[r2SCAN] LaMoO4 in I41/a: computed smallest direct gap = 0.51 eV
[r2SCAN] Ba2TiO4 in #70: ρ = 4.84 g cm⁻³, formation energy with respect to competing phases = 29 meV per atom, crystal binding energy relative to isolated atoms = 6.13 eV/atom [observed: Ba2TiO4 (P21/c): density = 5.3 g/cm³ (pycnometric)]
[r2SCAN] IrCdIn2 in #63: net magnetization = 0.00 μB/atom
[r2SCAN+rVV10] Y2Pd3Te3 in #9: enthalpy of formation = -1.08 eV/atom
[r2SCAN] tetragonal PdO: volume per atom = 12.5 Å³/atom [observed: volume = 12.23 Å³/atom (diffraction)]
[r2SCAN] Mg3B2N4 in #13: net magnetization = 0.00 μB/atom
[PBEsol] UOs2Si2 in I4/mmm: Hubbard-I f-to-conduction-band excitation energy = 3.3 eV
[r2SCAN+U fit to orders, Monte Carlo] CsCoO2 in #15, transition: Néel: T_N from exchange constants fitted to spin-configuration energies = 709 K [observed: CsCoO2 (Cmce): Néel temperature = 423.7 K (by muon-spin relaxation)]
[r2SCAN] Th2Fe2Co9Ni6 in R-3m: computed E_gap = 0.00 eV
[r2SCAN] BaMnFeAs2 in #66: ρ = 5.86 g cm⁻³, crystal binding energy relative to isolated atoms = 3.94 eV/atom, density of states at the Fermi level = 0.052 per eV per atom
[r2SCAN+U+rVV10] FeCO3 in #15: net magnetization = 0.00 μB/atom
[r2SCAN] LiSrNpN3 in #63: computed smallest direct gap = 1.33 eV
[r2SCAN] Pt8Sb6Te2Cl3 in P-3m1: enthalpy of formation = -0.47 eV/atom
[r2SCAN] CaCuBi in #194: ρ = 6.97 g cm⁻³, formation energy with respect to competing phases = 51 meV per atom, crystal binding energy relative to isolated atoms = 3.33 eV/atom, density of states at the Fermi level = 0.03 per eV per atom
[PBE] TaB2 in #194: volume per atom = 9.8 Å³/atom [observed: TaB2 (P6/mmm): volume = 8.81 Å³/atom (diffraction)]
[r2SCAN+rVV10] Ba3TiS5 in I4/mcm: net magnetization = 0.00 μB/atom
[r2SCAN] Sc2TiSi in #82: largest local moment = 1.18 Bohr magnetons, saturation magnetization = 0.00 T, Fermi-level spin polarization magnitude = 0.0 %, FM stabilisation energy against the most favourable competing order = -132 meV per magnetic atom
[r2SCAN+rVV10] HgSi2O4Cl2 in #11: ρ = 3.93 g cm⁻³, formation energy with respect to competing phases = 60 meV per atom, crystal binding energy relative to isolated atoms = 4.97 eV/atom
[r2SCAN+rVV10] RbBa2ThAs3 in #9: computed E_gap = 0.95 eV
[HSE06] Mn2Ge3O8 in R-3m: ρ = 5.43 g cm⁻³
[r2SCAN] ZrTiH4 in P4/mmm: enthalpy of formation = -0.57 eV/atom
[r2SCAN+U] MnAs2O7 in #4 (remark: the magnetic order is undecided): largest local moment = 2.60 Bohr magnetons, saturation magnetization = 0.00 T, FM stabilisation energy against the most favourable competing order = -3 meV per magnetic atom
[PBE] KCuMn2S3 in #69: ρ = 3.32 g cm⁻³, formation energy with respect to competing phases = -5 meV per atom, crystal binding energy relative to isolated atoms = 3.81 eV/atom
[r2SCAN] NaPdAs in #139: volume per atom = 20.3 Å³/atom